Computed values

Task: estimate the MACE-MPA-0 (machine-learned potential) result for K3NaTeSeO8 (P3m1).
Answer: V/N 17.8 Å3/atom

Task: estimate the MACE-MPA-0+D3(BJ) (machine-learned potential) result for Bi₂Sb₂Se₃Te₃ (No. 6).
Answer: V/N 30.1 Å3/atom

Task: estimate the GGA-PBEsol result for half-Heusler VFeSb.
Answer: V/N 15.7 Å3/atom

Q: What does GGA-PBEsol give for ZnGeO3 (Cm)?
A: The V/N is 10.9 Å3/atom.

Task: estimate the MACE-MPA-0 (machine-learned potential) result for Cs₄NaLiSb₂Cl₁₂ (No. 139).
Answer: V/N 32.7 Å3/atom

Task: estimate the GGA-PBEsol result for bcc strontium.
Answer: V/N 51.2 Å3/atom
In the lab, Sr (Fm-3m) shows a volume of 56.32 Å³/atom (diffraction).

Q: What does GGA-PBEsol give for ordered Nb₀.₂₅Ta₀.₇₅O₂ (No. 12)?
A: The V/N is 11.7 Å3/atom.

Task: estimate the GGA-PBE result for ordered Al₀.₇₅Ga₀.₂₅As (No. 215).
Answer: V/N 23.6 Å3/atom

Task: estimate the r²SCAN result for brizziite (sodium antimonate).
Answer: V/N 12.9 Å3/atom
In experiments on NaSbO3 (R-3), the volume is 12.92 Å³/atom (diffraction).

Q: What does SevenNet-0 (machine-learned potential) give for lanthanum lutetium oxide (No. 156)?
A: The V/N is 14.8 Å3/atom.

Task: estimate the MACE-MPA-0 (machine-learned potential) result for SnSi2Ge3 (P3m1).
Answer: V/N 24.0 Å3/atom

Q: What does GGA-PBE give for BaCaHf2O6 (I-42m)?
A: The V/N is 14.0 Å3/atom.

Task: estimate the GGA-PBEsol result for B2 nickel monoaluminide (No. 221).
Answer: V/N 11.7 Å3/atom
Experiment gives NiAl (Pm-3m) a volume of 11.96 Å³/atom (diffraction).

Task: estimate the SevenNet-0 (machine-learned potential) result for Hf₃Fe₃PbGe₂ (No. 189).
Answer: V/N 16.5 Å3/atom

Task: estimate the GGA-PBE result for RbK₃Se₂Br₁₂ (No. 115).
Answer: V/N 34.3 Å3/atom

Q: What does GGA-PBE give for YSc₂N₃ (No. 47)?
A: The V/N is 12.7 Å3/atom.

Task: estimate the TPSS result for SnPb3Se4 (Pm-3m).
Answer: V/N 29.2 Å3/atom

Task: estimate the PET-OMat-S (machine-learned potential) result for hafnium (No. 63).
Answer: V/N 22.4 Å3/atom
Experimentally, Hf (P63/mmc) has a volume of 22.38 Å³/atom (diffraction).

Q: What does GGA-PBE give for NbAsBr (No. 8) (remark: doubtful: the cells may differ in a second way, such as a distortion that only some of them made, so their differences needn't come from the stated change)?
A: The V/N is 24.2 Å3/atom.

Task: estimate the PET-OMAD-S+D3(BJ) (machine-learned potential) result for W₂MoS₆ (No. 8).
Answer: V/N 16.4 Å3/atom

Q: What does PBE+D3(BJ) give for NiTiCl₆ (No. 146)?
A: The V/N is 22.3 Å3/atom.

Q: What does rev-vdW-DF2 give for InSbSeTe2 (R3m)?
A: The V/N is 30.1 Å3/atom.

Task: estimate the GGA-PBE result for SrAlInS₄ (No. 40).
Answer: V/N 25.4 Å3/atom

Q: What does r²SCAN give for Hg₂ZnTe₂S (No. 8)?
A: The V/N is 29.7 Å3/atom.

Task: estimate the GGA-PBEsol result for PdPtGe (No. 6).
Answer: V/N 15.0 Å3/atom

Q: What does GGA-PBEsol give for nickel diarsenide (No. 15)?
A: The V/N is 17.1 Å3/atom.
Experiment gives NiAs2 (Pnnm) a volume of 16.29 Å³/atom (diffraction).

Q: What does PET-MAD-S 1.6 (machine-learned potential) give for Cd₂PI (No. 156)?
A: The V/N is 31.9 Å3/atom.

Q: What does optB88-vdW give for ordered CdTe₀.₇₅Se₀.₂₅ (No. 215)?
A: The V/N is 34.8 Å3/atom.

Q: What does GGA-PBE give for Zr₃NbTi₄Si₈ (No. 25)?
A: The V/N is 16.1 Å3/atom.

Q: What does MACE-MPA-0 (machine-learned potential) give for Cd₂HfSiO₆ (No. 8)?
A: The V/N is 11.5 Å3/atom.

Q: What does GGA-PBEsol give for diamond cubic silicon?
A: The V/N is 20.3 Å3/atom.
Experiment gives it a volume of 20.02 Å³/atom (diffraction).

Task: estimate the PET-MAD-S 1.6 (machine-learned potential) result for Nb3CN2 (Immm).
Answer: V/N 11.1 Å3/atom